{"formula": "AsSc3Te2", "sg": "#12", "case": "wavelength: 555, thickness: 200", "xc": "PBEsol, from the optical spectrum", "plasma frequency ωp of the free electrons [eV]": 3.26}
{"formula": "Cu2S3SeSiZn", "sg": "#8", "xc": "DD-r2SCANH with spin-orbit coupling", "computed E_gap [eV]": 2.48}
{"formula": "Co3Y", "sg": "#63", "xc": "DFT-r2SCAN", "volume [Å3/atom]": 14.7, "experimental value": "Co3Y (R-3m): volume 14.77 Å³/atom (diffraction)"}
{"formula": "AlMo3Nb3Sn", "sg": "#25", "case": "(120) face", "xc": "r2SCAN+rVV10", "E_surf [J m-2]": 2.77}
{"formula": "MgTiN2", "sg": "P2/c", "xc": "DFT-HSE06", "computed E_gap [eV]": 1.34}
{"formula": "Mg3CdTe4", "sg": "P-4m2", "xc": "r2SCAN+rVV10", "κph,a (300 K, r2SCAN BTE) [W/m-K]": 6.60, "phonon thermal conductivity along b at 300 K from r²SCAN Boltzmann transport calculations [W/m-K]": 6.60, "c-axis lattice thermal conductivity at 300 K from the Boltzmann transport equation with r2SCAN [W/m-K]": 4.83, "MFP below which phonons contribute 50% of κ_lat at 300 K (r²SCAN, BTE) [nm]": 122.8, "isotropic average of the lattice thermal conductivity tensor at 300 K without isotopic disorder (phonon Boltzmann equation, r2SCAN meta-GGA) [W/m-K]": 6.16, "4-phonon to total scattering rate ratio for heat-carrying modes (phonon BTE, r2SCAN, 300 K) [%]": 18.0}
{"formula": "NiO10Se2V2", "sg": "#2", "xc": "r2SCAN+U", "highest magnetic moment on any atom [μB]": 1.70, "μ_0M_s [T]": 0.00, "E(lowest non-FM order) − E(FM) [meV per magnetic atom]": -1}
{"formula": "Ca3N", "sg": "P63/mcm", "xc": "r2SCAN+rVV10", "net spin moment [Bohr magnetons per atom]": 0.00}
{"formula": "CrO5P", "sg": "#85", "xc": "r2SCAN+rVV10", "rigidity modulus [GPa]": 47, "tensile modulus [GPa]": 110}
{"formula": "YMg4Pd", "sg": "Cmcm", "xc": "DFT-r2SCAN", "incompressibility [GPa]": 50}
{"formula": "RuSbTa", "sg": "#216", "case": "gap: HSE06, wavelength: 365, period: 100, width: 30, height: 50", "xc": "Meep, on r2SCAN with the gap of HSE06", "wire-grid extinction ratio (ER) at λ = 365 nm [dB]": 16.8, "wire-grid transmittance T at λ = 365 nm [%]": 83}
{"formula": "layered Li2O7Ti3", "xc": "DFT-HSE06", "computed E_gap [eV]": 4.89}
{"formula": "La2MnPd9", "sg": "#123", "xc": "DFT-r2SCAN", "volume [Å3/atom]": 17.4}
{"formula": "Sb3Te2", "sg": "#166", "xc": "HSE06, intrinsic part, bands filled at 300 K", "HSE06 SHC [ħ/e S/cm]": 126, "HSE06 spin Hall conductivity with spin polarization parallel to the spin current [ħ/e S/cm]": 51}
{"formula": "Ge2Sc", "sg": "#63", "xc": "Meep, on r2SCAN", "photomask dense-line image contrast [%]": 92.0, "best focus (BF) difference between two pitches on the photomask [nm]": 10.5}
{"formula": "Al2O15Ti7", "sg": "#12", "case": "double counting: fixed, bands: r2scan, kelvin: 600", "xc": "r2SCAN+DMFT at 600 K with a fixed double counting", "remark": "with mostly assumed scattering", "paramagnetic-state electron thermal conductivity at 600 K from dynamical mean-field theory [W/m-K]": 4.8}
{"formula": "NbTe4Zr4", "sg": "#87", "xc": "DFT-r2SCAN", "ΔEf [eV per atom]": -0.93}
{"formula": "MnPd3Ti4", "sg": "#123", "case": "gap: HSE06", "xc": "Meep, on r2SCAN", "best focus (BF) difference between two pitches on the photomask [nm]": 13.5, "photomask dense-line image contrast [%]": 91.5}
{"formula": "AlCdSbTe", "sg": "#160", "xc": "r2SCAN with the gap of HSE06, with independent particles", "n_max at 1550 nm": 3.04}
{"formula": "Hf2Sb3Te", "sg": "Pnnm", "xc": "r2SCAN+rVV10", "ρ [g/cc]": 9.63, "ΔE vs. competing phases [meV per atom]": 115, "energy of cohesion [eV per atom]": 4.56, "density of states at the Fermi energy [per eV per atom]": 0.28}
{"formula": "Bi3La3Y2", "sg": "#193", "xc": "r2SCAN+rVV10, from the optical spectrum", "plasma frequency ωp of the free electrons [eV]": 1.72}
{"formula": "La2TiO5", "sg": "Pnma", "xc": "an optimally tuned hybrid (PBE-based, with a spin-orbit correction)", "computed band gap indirectness (E_dir − Eg) from the optimally tuned hybrid [eV]": 0.14}
{"formula": "ordered Sc1.5In0.5N", "sg": "#194", "xc": "DFT-HSE06", "ρ [g/cc]": 5.10, "ΔE vs. competing phases [meV per atom]": 1}
{"formula": "Na2PtO2", "sg": "Immm", "xc": "DFT-r2SCAN", "lattice thermal conductivity along the most conductive direction at 300 K (BTE, r2SCAN) [W/m-K]": 47.49}
{"formula": "S3Zr", "sg": "#11", "case": "(001) face", "xc": "r2SCAN+rVV10", "E_surf [J m-2]": 0.17}
{"formula": "RhSc3Zn2", "sg": "#65", "xc": "DFT-r2SCAN", "volume [Å3/atom]": 17.8}
{"formula": "Sr2CoSbO6", "sg": "C2/m", "xc": "r2SCAN+U+rVV10", "highest magnetic moment on any atom [μB]": 2.99, "μ_0M_s [T]": 0.00, "E(lowest non-FM order) − E(FM) [meV per magnetic atom]": -57}
{"formula": "HO3Sb", "sg": "#43", "xc": "DFT-r2SCAN", "net spin moment [Bohr magnetons per atom]": 0.00}
{"formula": "wurtzite CdS", "case": "temperature: 900, bands: hse06, carriers: holes, doping: 19", "xc": "AMSET without the carriers' screening of phonons (r2SCAN's bands fitted to HSE06's, with spin-orbit coupling)", "Seebeck coefficient calculated with AMSET at 900 K and a hole concentration of 10¹⁹ cm⁻³ [uV/K]": 542, "AMSET-calculated p-type power factor maximized over carrier concentration at 900 K [μW/(cm K²)]": 14.0, "maximum p-type power factor along the best axis at 900 K from AMSET [μW/(cm K²)]": 14.7, "p-type power factor anisotropy at 900 K (AMSET, best-axis peak over worst-axis value at the same doping)": 1.1, "figure of merit zT at 900 K and optimal hole doping, using an assumed value of κl": 0.75}
{"formula": "BaHg2Tl2", "sg": "#136", "xc": "r2SCAN+rVV10", "volume [Å3/atom]": 29.4, "experimental value": "volume 28.95 Å³/atom (293 K, diffraction)"}
{"formula": "CuGeS7Sm3", "sg": "#173", "xc": "r2SCANh", "remark": "4f levels left out", "computed direct band gap [eV]": 2.84, "computed SOC-corrected band gap [eV]": 2.59, "experimental value": "band gap 2.29 eV (hexagonal, approximate)"}
{"formula": "Ca5Sb2Te2", "sg": "Cmce", "xc": "DFT-r2SCAN", "ΔEf [eV per atom]": -1.51}